First-principles data

Within LDA, In5P2Sb3 [I-4m2] is found to have a volume of 30.0 Å³ per atom.
Within PET-OMat-S (machine-learned potential), ZrRh3 [No. 166] is found to have a volume of 15.4 Å³ per atom. In the lab, ZrRh3 (Pm-3m) shows a volume of 15.06 Å³/atom (diffraction).
Within PET-OMat-S (machine-learned potential), MnCoF6 [R-3] (remark: not the ground state) is found to have a volume of 12.7 Å³ per atom.
Within PBEsol, SrPdSi [No. 194] is found to have a volume of 22.9 Å³ per atom.
Within rev-vdW-DF2, La2GaAl2Ge [No. 187] (-0.5% isotropic strain within the (0001) plane) is found to have a volume of 24.0 Å³ per atom.
Within HSE06, Mg3ZnIn2 [P4/mmm] is found to have a volume of 21.5 Å³ per atom.
Ca2Co2AgAuGe4 [No. 21] was studied in PBEsol (remark: not the ground state), where its volume equals 17.8 Å³ per atom.
InAlP2 [No. 115] (+3% isotropic strain within the (100) plane) was studied in PET-MAD-S 1.6 (machine-learned potential), where its volume equals 24.0 Å³ per atom.
Ti3C2N [No. 164] (uniaxial strain ε = +1.6% along [1-100]) was studied in r2SCAN, where its volume equals 10.0 Å³ per atom.
Sr2Zn3Al [No. 8] was studied in r2SCAN+SOC, where its volume equals 24.1 Å³ per atom.
MoGeO2 [No. 166] was studied in HSE06, where its volume equals 11.6 Å³ per atom.
Within r2SCAN+rVV10, MnNi3Ga2 [No. 164] is found to have a volume of 11.9 Å³ per atom.